Al3B3N5P (space group Amm2) was studied in rev-vdW-DF2, where its V/N equals 11.4 Å3/atom. WNbO5 (space group I4mm) was studied in CHGNet 0.3.0 (machine-learned potential), where its V/N equals 18.9 Å3/atom. Within TPSS, δ-WN is found to have a V/N of 10.4 Å3/atom. Experimentally, WN (P-6m2) has a volume of 10.23 Å³/atom (diffraction). Within PBE+D3(BJ), Pt2SSe3 (space group P-3m1) (ordered, space group P-3m1, 25% unlike pairs) is found to have a V/N of 19.1 Å3/atom.